Computed values

* Bi12SiO20 in I23: DFT-PBE shear modulus (isotropic average) 25.2 GPa, isotropic modulus of elasticity E 65.0 GPa, aggregate Poisson's ratio 0.288, C11 104 GPa, C12 24.7 GPa, C13 24.7 GPa [experiment: shear modulus 33 GPa, Young's modulus 84 GPa, Poisson's ratio 0.28, C11 129.8 GPa (cubic, single crystal, 298 K), C12 28 GPa (295 K)]
* NbF5 in C2/m: revPBE (remark: it relaxed far from the starting structure) formation enthalpy -3.06 eV atom⁻¹ [experiment: formation enthalpy -1813.8 kJ/mol (298 K)]
* FeO in Fm-3m: PET-OMATPES (a learned potential that was trained on r2SCAN), at its own relaxed structure and not DFT's volume per atom 9.7 Å³/atom [experiment: volume 10.12 Å³/atom (298 K, diffraction)]
* Ba3Gd2P4S16 in Pbcn, #60: DFT (LDA) theoretical E_g^dir 1.52 eV
* S4TaTl3 in I-43m, #217: r2SCAN, corrected for spin-orbit coupling theoretical band-gap energy 2.32 eV [experiment: band gap 2.7 eV (optical absorption edge)]
* SmNbO4 in C2/c: DFT-PBE formation enthalpy -3.14 eV atom⁻¹
* SmPd2Al3 in P6/mmm: DFT-PBEsol v_L 5.46 km s⁻¹, v_T 3.06 km s⁻¹, Debye temperature (Θ_D) 390 K
* rock-salt EuS in Fm-3m, #225: vdW-DF-cx bulk modulus B 60 GPa [experiment: bulk modulus 60 GPa]
* AsBrHg3S4 in P63mc, #186: RPBE (remark: it relaxed far from the starting structure) theoretical band-gap energy 1.85 eV [experiment: band gap 2.43 eV (optical absorption)]
* barite (BaO4S): DFT-HSE06 C33 100 GPa, C44 3.7 GPa, C66 19.3 GPa
* filled skutterudite Fe4LaSb12: vdW-DF2 net magnetization 0.06 Bohr magnetons per atom
* Al2Fe3Si4 in Cmcm, #63: LAK volume per atom 12.6 Å³/atom [experiment: volume 12.81 Å³/atom (293 K, diffraction)]